Computed values

A neutral vacant Sb site (site 4 of 4) in ordered Ta0.25Nb0.75Sb (space group Pmm2, orthorhombic) (32-atom supercell, elemental reference states) was studied in DFT-PBE (remark: doubtful), where its formation energy E_f equals 3.8 eV.
Within SCAN, Mg substituting for Si (next to 3 C) in Si3C (space group R3m, rhombohedral) (1/21 substitution) is found to have a DOS within ~0.4 eV of EF of 0.134 states/eV per atom.
A neutral vacant In site (site 2 of 2) in InGaAlN3 (space group P3m1, trigonal) (36-atom supercell) was studied in DFT-PBE, where its mean radial displacement of the defect's first coordination shell (positive outward) equals 0.066 Å and its largest displacement magnitude among host-lattice atoms equals 0.183 Å.
Within rev-vdW-DF2, a neutral Se-on-W antisite defect (site 1 of 3) in W3MoSSe7 (space group P3m1, trigonal) (36-atom supercell) is found to have a mean radial displacement of the defect's first coordination shell (positive outward) of 0.139 Å and a largest displacement magnitude among host-lattice atoms of 0.223 Å.
Within EAM (force field), the (0001) surface of dhcp aluminum (16.6 Å thick film) is found to have a specific surface energy of 0.9 J m⁻². Experimentally, Al (fcc, Fm-3m) has a mean surface energy of 1.1 J/m².
A neutral Pt-on-Co antisite in RhCoPtAl3 (space group P4mm) (24-atom cell, from the pure elements) was studied in DFT-PBE, where its formation energy E_f equals -0.5 eV.
Within DFT-PBEsol, Si6CN7 (space group Pm, monoclinic) (dopants on mutually distant sites) is found to have a M_tot per cell of 2 μB, a largest on-site spin moment of 0.348 μB and a pair interaction energy E_int (negative values indicate attraction) of -0.055 eV.
Within PBE+D3(BJ), a sheet of Sn3GeSe8 (space group P2/m) (1 layer) is found to have a cleavage energy Ecl of 0.4 J m⁻².
Within DFT-PBEsol, the (110) surface of bismuth tantalate (space group I41/amd, tetragonal) (5.3 Å thick film) is found to have an average nearest-neighbor distance ⟨dNN⟩ of 1.911 Å, a distance between the top and bottom atomic planes of the slab of 4.496 Å and a minimum nearest-neighbour distance of 1.813 Å.
Within DFT (LDA), a nanosheet of BiSbTe3 (space group R-3m, rhombohedral) (2L) is found to have a cleavage energy Ecl of 0.4 J m⁻².
A nanosheet of WSeTe (space group P63mc, hexagonal) (1 layer thick) was studied in PBE+D3(BJ), where its cleavage energy Ecl equals 0.6 J m⁻².
Within BLYP, the (11-20) surface of Li4CdP2 (space group R-3m, rhombohedral) (6.6 Å thick film) is found to have an ionization potential (IP) of 3.6 eV.
WPtTe4 (space group P21/m, monoclinic) was studied in r²SCAN+D3(BJ), where its average distance from Pt to its 8 nearest neighbors equals 2.936 Å.
RuCoSi2 (space group P21, monoclinic) was studied in DFT-PBE, where its minimum nearest-neighbour distance equals 2.325 Å.
Within DFT-PBE, Ni substituting for Cr in HfZr2CrN4 (space group R3m) (1 in 4) is found to have a DOS within ~0.4 eV of EF of 0.330 states/eV per atom, a spin polarisation near the Fermi level of -11.50 %, a M_tot per cell of 6.998 μB and a largest on-site spin moment of 2.264 μB.
Within DFT (LDA), a film with its surfaces parallel to the (111) planes of palladium (~11 Å thick, outermost Pd replaced by Co) is found to have a work function Φ of 5.1 eV.
A neutral H interstitial in HfZr4C2N3 (space group Cm) (30-atom cell, from the pure elements) was studied in AM05 (remark: doubtful: it includes the strain energy of another functional's geometry), where its formation energy E_f equals 1.0 eV.
The (11-20) surface of InGaSe3 (space group R3c, rhombohedral) (3.4 Å thick film) was studied in DFT-PBE, where its specific surface energy equals 0.3 J m⁻².
Within HSE06@PBE, thortveitite-type In2Ge2O7 (space group C2/m) is found to have a calculated electronic band gap of 3.8 eV. Experiment gives it a band gap of 4.43 eV.
The (0001) surface of beta-silicon nitride (5.8 Å thick film) was studied in HSE06@PBE, where its ionization potential (IP) equals 7.1 eV.
Within DFT-PBE, SnSi3 (space group C2/m) is found to have a DOS within ~0.4 eV of EF of 0.191 states/eV per atom.
ordered Sc0.6In0.4N (space group I4/mmm, tetragonal) was studied in DFT-r2SCAN, where its calculated smallest direct gap equals 1.000 eV.
Within DFT (LDA), CeZrO2S2 (space group R3m, rhombohedral) is found to have a calculated smallest direct gap of 1.126 eV.
Within DFT-PBEsol, Au2Ag7In2Sn (space group Amm2, orthorhombic) is found to have an average distance from In to its 12 nearest neighbors of 2.991 Å.
Ag substituting for Zn in Mg2ZnO3 (space group P-3m1) (1 in 4) was studied in PBE+D3, where its M_tot per cell equals 1 μB and its largest on-site spin moment equals 0.424 μB.
Within DFT-PBE, the (100) surface of ordered In0.8Al0.2P (space group Imm2, orthorhombic) (8.3 Å thick film) is found to have an average nearest-neighbor distance ⟨dNN⟩ of 2.478 Å, a distance between the top and bottom atomic planes of the slab of 6.868 Å and a minimum nearest-neighbour distance of 2.341 Å.
Within AM05, a neutral Mo-on-Zr antisite in C15 ZrMo2 (space group Fd-3m) (24-atom cell, Zr-rich) (remark: doubtful: it includes the strain energy of another functional's geometry) is found to have a formation energy E_f of 2.1 eV.
Within PET-OMAD-S (machine-learned potential), rock-salt LuS (space group Fm-3m) is found to have an atomic volume of 19 Å³ per atom. In the lab, it shows a volume of 18.82 Å³/atom (diffraction).
Within PET-OMat-S (machine-learned potential), a neutral vacant Si site (site 1 of 2) in ordered Ba0.75Sr0.25Si2 (space group R32, rhombohedral) (24-atom supercell, elemental reference states) is found to have a formation energy E_f of 0.5 eV.
GeSn2Si3N8 (space group Pm) was studied in DFT-PBEsol, where its calculated density equals 4.762 g/cm^3, its average nearest-neighbor distance ⟨dNN⟩ equals 1.790 Å, its cell length a equals 8.033 Å, its unit-cell parameter b equals 3.087 Å, its lattice constant c equals 8.105 Å and its cell angle beta (conventional cell) equals 118.5 °.
Within PBE+D3(BJ), a nanosheet of 1T-hafnium disulphide (4L) is found to have a cleavage energy Ecl of 0.4 J m⁻².
The (11-20) surface of CdHgAsI (space group R3m) (4.4 Å film) was studied in vdW-DF-cx, where its calculated electronic band gap equals 2.6 eV.